Simulation summary

r2SCAN gives a nickel substitutional on ruthenium in Al<sub>3</sub>CoRu<sub>2</sub> (space group P-3m1, no. 164) (1 in 12) a substitution energy E<sub>sub</sub> of -0.29 eV. r2SCAN gives Zn<sub>2</sub>MgSe<sub>2</sub>Te (space group Cm, no. 8) a calculated E<sub>gap</sub> of 2.00 eV. PBEsol+DMFT gives a molybdenum substitutional on manganese in MnTa<sub>2</sub>Se<sub>4</sub> (space group P-1, no. 2) (1 in 4) a highest long-lived on-site d-electron moment in the paramagnetic (PM) phase of 4.015 μB and a largest unscreened (instantaneous) d-shell local moment of 4.097 μB. SG4 predicts that the neutral carbon vacancy (site 6 of 7) in TiNb<sub>2</sub>Hf<sub>4</sub>C<sub>7</sub> (space group Imm2, no. 44) (28-atom cell, from the pure elements) (remark: doubtful: it includes the strain energy of another functional's geometry) has an energy of formation of 0.63 eV. r2SCAN predicts that Cd substituting for Cu in YCu2Zn3 (space group P6/mmm) (1 in 12) has a density of states within about 0.4 eV of the Fermi energy of 0.421 states/eV per atom. HSEsol predicts that Co<sub>4</sub>P<sub>4</sub>TeSe<sub>3</sub> (space group Pc, no. 7) has an average volume per atom of 14.7 Å^3/atom. PBEsol gives InAl3P2As2 (space group Amm2) an average volume per atom of 22.8 Å^3/atom. PBEsol+SOC gives hexagonal LaCl3 (space group P63/m) a calculated E<sub>gap</sub> of 3.93 eV. Experiment gives it a band gap of 7.0 eV. N12 predicts that Al<sub>2</sub>Rh<sub>3</sub>Fe (101) (space group P4/mmm, no. 123) (11.2 Å film) has a work function of 3.89 eV. HSE06 gives a bismuth substitutional on silicon in beta-zirconium monosilicide (1 in 12) a density of states within about 0.4 eV of the Fermi energy of 0.328 states/eV per atom. optB86b-vdW predicts that Ta substituting for Sn in IrSn (space group P-3m1) (1 in 18) has a density of states within about 0.4 eV of the Fermi energy of 0.417 states/eV per atom. vdW-DF3-opt2 gives CrTa<sub>8</sub> (space group I4/mmm, no. 139) a density of states within about 0.2 eV of the Fermi energy of 1.297 states/eV per atom. LDA gives MoKPO<sub>5</sub>Cl (100) (space group P4/nmm, no. 129) (6.4 Å film) a highest spin magnetic moment among all atomic sites of 0.769 μB. PET-OMat-S (machine-learned potential) predicts that PdNi<sub>2</sub>CoZr<sub>2</sub>Ge<sub>3</sub> (space group Amm2, no. 38) has an average volume per atom of 15.0 Å^3/atom. PBEsol predicts that LiRbCl<sub>2</sub> (100) (space group Cmcm, no. 63) (8.2 Å film) has an E<sub>vac</sub> − E<sub>VBM</sub> of 6.40 eV. HSE06 predicts that a silicon substitutional on antimony in Na<sub>2</sub>FrSbS<sub>4</sub> (space group I-42m, no. 121) (1 in 4) (remark: doubtful: it includes the strain energy of another functional's geometry) has a substitution energy E<sub>sub</sub> of -0.25 eV. rev-vdW-DF2 predicts that W substituting for Ta in TaPtZn2 (space group P4mm) (1 in 8) (remark: doubtful: it includes the strain energy of another functional's geometry) has a substitution energy E<sub>sub</sub> of 0.67 eV. PBEsol predicts that Ir<sub>2</sub>FeTi<sub>3</sub> (110) (space group P4/mmm, no. 123) (4.1 Å film) has a density of states within about 0.2 eV of the Fermi energy of 1.166 states/eV per atom, a spin polarization near the Fermi level of -4.47 % and a highest spin magnetic moment among all atomic sites of 1.854 μB. PBEsol gives the neutral indium vacancy (site 1 of 2) in In<sub>4</sub>TlI<sub>5</sub> (space group Immm, no. 71) (30-atom cell, from the pure elements) an energy of formation of 0.39 eV. DD-RSH-CAM predicts that KCsCl<sub>2</sub>F<sub>2</sub> (space group I4mm, no. 107) has a calculated max. energy gap near E<sub>F</sub> of 7.616 eV and a calculated highest occupied to lowest unoccupied eigenvalue gap of 7.616 eV. PBEsol predicts that a neutral Hg vacancy (site 3 of 3) in Hg3Zn5S5Se3 (space group P3m1) (48-atom cell, from the pure elements) has an energy of formation of 0.98 eV. r2SCAN+SOC predicts that AuRh<sub>3</sub>La<sub>2</sub> (space group R-3m, no. 166) has a density of states within about 0.4 eV of the Fermi energy of 0.617 states/eV per atom. HSE06 gives the neutral gallium vacancy (5-fold site) in Ga<sub>12</sub>FeY<sub>4</sub> (space group Im-3m, no. 229) (34-atom cell) (remark: doubtful) a total magnetization of the cell of 5.044 μB. HSE06 gives an arsenic substitutional on oxygen (site 7 of 8) in Nb<sub>3</sub>AgO<sub>8</sub> (space group Cm, no. 8) (1 in 24) (remark: doubtful: the moment doesn't fit the electron count, so bands are partly filled on this k-mesh) a calculated max. energy gap near E<sub>F</sub> of 1.405 eV, a calculated highest occupied to lowest unoccupied eigenvalue gap of 0.000 eV, a total magnetization of the cell of 0.501 μB and a highest spin magnetic moment among all atomic sites of 0.091 μB.